{"compound": "NbV2TiO8", "space_group": "Pmmm, No. 47", "system": "+1.6% uniaxial strain along [100], other dimensions held", "method": "LDA", "magnetic moment [μB per atom]": 0.2}
{"compound": "Mg2TiGeO6", "space_group": "R3", "system": "+1.6% uniaxial strain along [0001], other dimensions held", "method": "rigid-ion Morse (force field)", "energy relative to the unstrained cell [meV/atom]": 2.245, "uniaxial stress, positive in tension [GPa]": 4.345}
{"compound": "8H-zinc monosulfide", "system": "started as P63mc (form 1)", "method": "HSE06@PBE", "computed band gap [eV]": 3.2, "experiment": "band gap 3.83 eV (8H)"}
{"compound": "manganese metagermanate ilmenite", "system": "-1.2% uniaxial strain along [0001]", "method": "rigid-ion Morse (force field)", "volume [Å³ per atom]": 10, "experiment": "unstrained MnGeO3 (Pbca): volume 12.07 Å³/atom (diffraction)"}